Computed values

compound & symmetry & case & functional & remark & result & experimental value \\
\hline
zirconium selenide (ZrSe2) & #166 & - & HSE06+D3 & - & unit-cell parameter a 3.779 angstrom; unit-cell edge length c 19.44 angstrom; crystal density 5.163 g/cm^3; average nearest-neighbor distance ⟨d_NN⟩ 2.683 angstrom & ZrSe2 (hexagonal, P-3m1): density 5.48 g/cm³ \\
intermetallic Nb15Co & #65 & uniaxially strained by +0.8% along [010] & r²SCAN & - & unit-cell parameter a 6.514 angstrom; b-axis length 9.442 angstrom; unit-cell edge length c 9.101 angstrom; crystal density 8.618 g/cm^3; average nearest-neighbor distance ⟨d_NN⟩ 2.772 angstrom; shortest Nb–neighbor distance in the first coordination shell 2.718 angstrom & - \\
intermetallic FeCo3Au3 & #8 & uniaxially strained by +3% along [100] & GGA-PBEsol & - & unit-cell parameter a 11.51 angstrom; b-axis length 2.702 angstrom; unit-cell edge length c 6.607 angstrom; crystal density 14.30 g/cm^3; average nearest-neighbor distance ⟨d_NN⟩ 2.510 angstrom; shortest Au–neighbor distance in the first coordination shell 2.632 angstrom & - \\
intermetallic Cd2Ga3AlIn2 & #12 & - & r²SCAN & doubtful: the k-mesh, or the interpolation on it, may be too coarse & unit-cell parameter a 6.040 angstrom; b-axis length 17.49 angstrom; unit-cell edge length c 4.190 angstrom; lattice parameter β (conventional cell) 130.9 degrees & - \\
Mg6Te5Se & C2/m & -2.4% uniaxial strain along [010] & HSE & - & unit-cell parameter a 7.206 angstrom; b-axis length 12.12 angstrom; unit-cell edge length c 7.199 angstrom; crystal density 4.832 g/cm^3; average nearest-neighbor distance ⟨d_NN⟩ 2.836 angstrom; shortest Mg–neighbor distance in the first coordination shell 2.779 angstrom & - \\
intermetallic Ti5Pb3 & #193 & uniaxially strained by -1.2% along [0001] & r²SCAN & - & unit-cell parameter a 8.188 angstrom; unit-cell edge length c 5.461 angstrom; crystal density 9.016 g/cm^3; average nearest-neighbor distance ⟨d_NN⟩ 2.774 angstrom; shortest Pb–neighbor distance in the first coordination shell 2.789 angstrom; longest center-to-vertex distance in the Pb coordination polyhedron 3.272 angstrom & - \\
scandium indium aluminum oxide (ScInAl2O6) & #164 & - & GGA-PBEsol & - & unit-cell parameter a 3.240 angstrom; unit-cell edge length c 11.70 angstrom; crystal density 4.836 g/cm^3; average nearest-neighbor distance ⟨d_NN⟩ 1.925 angstrom & - \\
cesium lead zinc sulfide (Cs2PbZn2S4) & #12 & under biaxial strain of +0.8% in the (001) plane & r²SCAN & - & unit-cell parameter a 16.08 angstrom; b-axis length 4.130 angstrom; unit-cell edge length c 8.132 angstrom; crystal density 4.793 g/cm^3; average nearest-neighbor distance ⟨d_NN⟩ 2.664 angstrom; shortest Pb–neighbor distance in the first coordination shell 2.956 angstrom & - \\
RbAuI4O12 & #5 & - & HSE & - & unit-cell parameter a 13.76 angstrom; b-axis length 5.732 angstrom; unit-cell edge length c 8.349 angstrom; crystal density 5.210 g/cm^3; average nearest-neighbor distance ⟨d_NN⟩ 1.873 angstrom; lattice parameter β (conventional cell) 108.1 degrees & a = 13.538, b = 5.474, c = 8.394 Å (single crystal, 293 K, single-crystal X-ray diffraction, on the paper's own axes) \\
manganese copper germanide (Mn2CuGe) & #123 & ↑↑ spin arrangement & GGA-PBEsol & - & unit-cell parameter a 3.681 angstrom; unit-cell edge length c 3.590 angstrom; crystal density 8.398 g/cm^3; average nearest-neighbor distance ⟨d_NN⟩ 2.571 angstrom & - \\
Al7P6Sb & Cm & - & r²SCAN & - & unit-cell parameter a 13.05 angstrom; b-axis length 3.939 angstrom; unit-cell edge length c 11.81 angstrom; crystal density 2.729 g/cm^3; average nearest-neighbor distance ⟨d_NN⟩ 2.386 angstrom; lattice parameter β (conventional cell) 95.69 degrees & - \\
cobalt gallium germanide (CoGaGe) & #62 & under biaxial strain of -2.25% in the (001) plane & r²SCAN & - & unit-cell parameter a 7.594 angstrom; b-axis length 3.889 angstrom; unit-cell edge length c 5.693 angstrom; crystal density 7.952 g/cm^3; average nearest-neighbor distance ⟨d_NN⟩ 2.354 angstrom; shortest Co–neighbor distance in the first coordination shell 2.341 angstrom & - \\
FeSb2O6 & P-31m & P-31m order with 67% unlike pairs & r²SCAN & - & unit-cell parameter a 5.203 angstrom; unit-cell edge length c 4.498 angstrom; crystal density 6.227 g/cm^3; average nearest-neighbor distance ⟨d_NN⟩ 2.019 angstrom & - \\
zirconium selenide (Zr3Se) & #63 & - & r²SCAN & - & unit-cell parameter a 3.693 angstrom; b-axis length 10.31 angstrom; unit-cell edge length c 8.745 angstrom; crystal density 7.032 g/cm^3; average nearest-neighbor distance ⟨d_NN⟩ 2.792 angstrom; shortest Se–neighbor distance in the first coordination shell 2.762 angstrom & - \\
intermetallic LaPtGa2 & #65 & under biaxial strain of -1.5% in the (010) plane & r²SCAN & - & unit-cell parameter a 4.235 angstrom; b-axis length 18.51 angstrom; unit-cell edge length c 4.253 angstrom; crystal density 9.432 g/cm^3; average nearest-neighbor distance ⟨d_NN⟩ 2.700 angstrom; shortest Pt–neighbor distance in the first coordination shell 2.499 angstrom & - \\
Rb2TeBr2Cl2I2 & C2/m & - & HSE & - & unit-cell parameter a 10.95 angstrom; b-axis length 11.32 angstrom; unit-cell edge length c 7.820 angstrom; crystal density 3.673 g/cm^3; average nearest-neighbor distance ⟨d_NN⟩ 2.863 angstrom; lattice parameter β (conventional cell) 133.1 degrees & - \\
intermetallic Fe9Mo3Co2 & #38 & under 15 GPa pressure & r²SCAN & doubtful & unit-cell parameter a 4.053 angstrom; b-axis length 4.051 angstrom; unit-cell edge length c 19.89 angstrom; crystal density 9.239 g/cm^3; average nearest-neighbor distance ⟨d_NN⟩ 2.459 angstrom; shortest Mo–neighbor distance in the first coordination shell 2.467 angstrom & - \\
BaHfAsPO8 & #8 & under biaxial strain of +1.6% in the (100) plane & HSE & - & unit-cell parameter a 8.543 angstrom; b-axis length 5.517 angstrom; unit-cell edge length c 8.059 angstrom; crystal density 4.809 g/cm^3; average nearest-neighbor distance ⟨d_NN⟩ 1.733 angstrom; shortest P–neighbor distance in the first coordination shell 1.507 angstrom & - \\
chromium selenide (CrSe) & #194 & - & GGA-PBEsol & - & unit-cell parameter a 3.680 angstrom; unit-cell edge length c 5.819 angstrom; crystal density 6.374 g/cm^3; average nearest-neighbor distance ⟨d_NN⟩ 2.575 angstrom & a = 3.684, c = 6.019 Å (NiAs type), density 6.1 g/cm³ (hexagonal, 298 K) \\
CrCo3 & I4/mmm & - & GGA-PBEsol & doubtful & unit-cell parameter a 3.447 angstrom; unit-cell edge length c 6.883 angstrom; crystal density 9.290 g/cm^3; average nearest-neighbor distance ⟨d_NN⟩ 2.436 angstrom & - \\
intermetallic MnPt7 & #65 & under biaxial strain of +1.5% in the (001) plane & GGA-PBEsol & - & unit-cell parameter a 5.561 angstrom; b-axis length 11.25 angstrom; unit-cell edge length c 3.817 angstrom; crystal density 19.76 g/cm^3; average nearest-neighbor distance ⟨d_NN⟩ 2.725 angstrom; shortest Pt–neighbor distance in the first coordination shell 2.722 angstrom & - \\
intermetallic Ti4CoNiAl5 & #6 & - & r²SCAN & - & unit-cell parameter a 6.798 angstrom; b-axis length 2.969 angstrom; unit-cell edge length c 8.359 angstrom; crystal density 4.383 g/cm^3; average nearest-neighbor distance ⟨d_NN⟩ 2.506 angstrom; lattice parameter β (conventional cell) 94.39 degrees & - \\
Al2SeSCl2 & #6 & uniaxially strained by +2.4% along [010] & HSE06+D3 & - & unit-cell parameter a 6.388 angstrom; b-axis length 3.792 angstrom; unit-cell edge length c 6.360 angstrom; crystal density 2.543 g/cm^3; average nearest-neighbor distance ⟨d_NN⟩ 2.172 angstrom; shortest S–neighbor distance in the first coordination shell 2.294 angstrom & - \\
lead zinc selenide (Pb5ZnSe6) & #12 & - & r²SCAN & - & unit-cell parameter a 18.73 angstrom; b-axis length 4.341 angstrom; unit-cell edge length c 8.640 angstrom; crystal density 7.733 g/cm^3; average nearest-neighbor distance ⟨d_NN⟩ 2.818 angstrom; lattice parameter β (conventional cell) 105.7 degrees & - \\
lanthanum copper cobalt phosphide (LaCuCoP2) & #119 & - & GGA-PBEsol & - & unit-cell parameter a 3.941 angstrom; unit-cell edge length c 9.827 angstrom; crystal density 7.034 g/cm^3; average nearest-neighbor distance ⟨d_NN⟩ 2.446 angstrom & - \\
V2CrMo3Mn6 & I4mm & at 3 GPa & r²SCAN & - & unit-cell parameter a 4.046 angstrom; unit-cell edge length c 17.82 angstrom; crystal density 8.782 g/cm^3; average nearest-neighbor distance ⟨d_NN⟩ 2.462 angstrom; shortest Mn–neighbor distance in the first coordination shell 2.422 angstrom; longest center-to-vertex distance in the Mn coordination polyhedron 2.861 angstrom & - \\
indium titanium fluoride (In2TiF6) & #164 & uniaxially strained by +2.4% along [1-100] & HSE & - & unit-cell parameter a 6.065 angstrom; unit-cell edge length c 4.913 angstrom; crystal density 4.271 g/cm^3; average nearest-neighbor distance ⟨d_NN⟩ 2.071 angstrom; shortest F–neighbor distance in the first coordination shell 1.873 angstrom; longest center-to-vertex distance in the F coordination polyhedron 1.876 angstrom & - \\
scandium gold oxide (ScAu3O6) & #2 & - & r²SCAN & doubtful: two programs disagree under PBEsol & unit-cell parameter a 4.366 angstrom; average nearest-neighbor distance ⟨d_NN⟩ 1.994 angstrom & - \\
Cr4NiGaC2 & P-6m2 & +1.5% uniaxial strain along [11-20] & r²SCAN & - & unit-cell parameter a 2.829 angstrom; unit-cell edge length c 12.18 angstrom; crystal density 7.025 g/cm^3; average nearest-neighbor distance ⟨d_NN⟩ 2.098 angstrom; shortest Ni–neighbor distance in the first coordination shell 2.530 angstrom; longest center-to-vertex distance in the Ni coordination polyhedron 2.867 angstrom & - \\
chromium boride (CrB3) & #166 & - & r²SCAN & - & unit-cell parameter a 2.916 angstrom; unit-cell edge length c 24.09 angstrom; crystal density 4.740 g/cm^3; average nearest-neighbor distance ⟨d_NN⟩ 1.803 angstrom & - \\
RuIrNi4Al2C & P4/mmm & - & r²SCAN & - & unit-cell parameter a 3.733 angstrom; unit-cell edge length c 15.03 angstrom; crystal density 9.423 g/cm^3; average nearest-neighbor distance ⟨d_NN⟩ 2.182 angstrom; shortest Ir–neighbor distance in the first coordination shell 1.996 angstrom; longest center-to-vertex distance in the Ir coordination polyhedron 1.996 angstrom & - \\
Ba3InO & Pm-3m & - & r²SCAN & - & unit-cell parameter a 5.501 angstrom; crystal density 5.414 g/cm^3; average nearest-neighbor distance ⟨d_NN⟩ 2.978 angstrom & - \\